According to r²SCAN, Al₂GaP₃ (#156) (-0.8% axial strain in the [0001] direction) has a lattice parameter a of 3.871 Å, a lattice parameter c of 9.388 Å, a ρ of 2.953 g cm⁻³, an average nearest-neighbor distance of 2.357 Å, a smallest first-neighbour distance of phosphorus of 2.354 Å and a longest P–X distance (X = first-shell neighbor) of 2.366 Å. According to LDA, Rh5InAl4 (P4/mmm) has an E_f of -0.97 eV atom⁻¹. According to HSE06, AlLiNiSc (#216) has a computed band gap of 0.00 eV. At the HLE17 level, ordered Zr₀.₇₅Ti₀.₂₅O₂ (#121) (biaxially strained by -0.8% in the (001) plane) shows a conduction-band effective mass of 3.46 m₀. According to r²SCAN, TiVSi₄ (#22) ((001)-plane biaxial strain: +3%, cell clamped out of plane) has an average nearest-neighbor distance of 2.508 Å, a smallest first-neighbour distance of vanadium of 2.536 Å and a longest V–X distance (X = first-shell neighbor) of 2.817 Å. According to HISS, Zn₄Li₆Sr (#187) has a near-Fermi-level density of states (DOS, window half-width ≈ 0.4 eV) of 0.400 states/eV per atom. At the PBEsol level, Ca₄N₂Se (#63) (at 20 GPa) shows a cell volume per atom of 15.8 Å³ per atom. At the PBEsol level, Ta₂TiYO₈ (#82) shows a highest spin moment of any atom of 0.864 μ_B. At the PBEsol level, Sb₂B₂PAs₃ (#8) shows a computed band gap of 0.00 eV. At the r2SCAN+SOC level, Gd₂B₃C₂ (#65) shows a magnetization M of 2.04 μB per atom. At the PET-OMat-S (machine-learned potential) level, beta-ZnNi (#221) shows a cell volume per atom of 12.0 Å³ per atom. In the lab, it shows a volume of 12.30 Å³/atom (diffraction). At the PET-MAD-S 1.6 (machine-learned potential) level, TaV2Si6 (C222) shows a cell volume per atom of 13.1 Å³ per atom.